According to r2SCAN meta-GGA, tritin tetranitride (Sn$_{3}$N$_{4}$) (No. 159) has a softest optical mode frequency at q = 0 (negative if unstable) of 68.26 cm^-1.
According to GGA-PBE, elpasolite Cs2LiLaCl6 (Fm-3m) (at 2 GPa) (remark: without LO-TO splitting) has an ω$_{max}$(Γ) of 288 cm^-1.
At the PET-OMAD-S (machine-learned potential) level, ordered In$_{0.5}$Ga$_{0.5}$N (No. 156) (under biaxial strain of -1.5% in the (0001) plane) shows a softest optical mode frequency at q = 0 (negative if unstable) of 97.87 cm^-1.
According to GGA-PBEsol, Mo$_{2}$WC$_{3}$ (No. 187) has an enthalpy of formation of -0.23 eV per atom.
According to r2SCAN meta-GGA, In$_{4}$P$_{2}$NSb (No. 160) has a ρ$_{calc}$ of 5.431 g/cm³, a nearest-neighbor distance averaged over all atoms of 2.443 Å, an a-axis lattice constant of 4.111 Å, a unit-cell edge length c of 41.18 Å and an average N-site bond length (4 nearest neighbors) of 2.360 Å.
According to PET-OMat-S (machine-learned potential), ReMoS$_{4}$ (No. 187) (remark: doubtful: it includes the strain energy of another functional's geometry) has an enthalpy of formation of -0.56 eV per atom.
According to r2SCAN meta-GGA, Hg4SSe3 (P3m1) (+2.4% biaxial strain in the (0001) plane) has an E$_{strained}$ − E$_{unstrained}$ of 8.326 meV atom⁻¹ and an average in-plane stress (tensile positive) of 1.920 GPa.
At the HSE06 hybrid DFT level, ZrSnSr$_{2}$O$_{6}$ (No. 123) shows a calculated band gap E$_{g}$ of 3.96 eV.
At the PET-OMAD-S (machine-learned potential) level, Zr$_{2}$TaC$_{2}$N (No. 156) shows a volume per atom of 11.8 Å3/atom.
At the DFT-LDA level, ordered CoSi$_{0.5}$Ge$_{0.5}$ (No. 123) (-2% strain applied along the [110] axis) shows a volume per atom of 10.9 Å3/atom.
At the r2SCAN meta-GGA level, HgTi$_{2}$C$_{2}$ (No. 99) (-0.75% strain applied along the [110] axis) shows a DOS within ~0.2 eV of E$_{F}$ of 0.252 states/eV per atom.
According to r2SCAN meta-GGA, ordered Sn$_{0.2}$Ge$_{0.8}$Te (No. 139) (remark: doubtful: the gap is so narrow that the bands may be crossed or inverted) has a calculated E$_{g}$ (direct) of 0.114 eV.
At the GGA-PBEsol level, WP2 (C2/m) (-2% biaxial strain in the (100) plane) shows an a-axis lattice constant of 8.498 Å, a unit cell dimension b of 3.086 Å, a unit-cell edge length c of 7.304 Å, a ρ$_{calc}$ of 9.681 g/cm³, a nearest-neighbor distance averaged over all atoms of 2.367 Å and a shortest P–neighbor distance in the first coordination shell of 2.186 Å. Experimentally, WP2 (alpha, monoclinic OsGe2-type, C2/m) has a = 8.49, b = 3.162, c = 7.456 Å (single crystal, single-crystal X-ray diffraction, on the paper's own axes). Experimentally, unstrained WP2 (α, C2/m) has a density of 9.3 g/cm³.
At the rev-vdW-DF2 level, MoSeTe (No. 187) shows an enthalpy of formation of -0.44 eV per atom.
According to DFT-LDA, ordered W$_{0.5}$Mo$_{0.5}$Se$_{2}$ (No. 187) (under biaxial strain of +3% in the (0001) plane) has a calculated band gap E$_{g}$ of 0.60 eV. In experiments on W0.5Mo0.5Se2 (monolayer, P63/mmc), the optical gap is 1.57 eV (monolayer, 300 K, photoluminescence).
At the GGA-PBEsol level, WCdSr$_{2}$O$_{6}$ (No. 44) (remark: doubtful) shows an electron band mass of 2.17 m_e.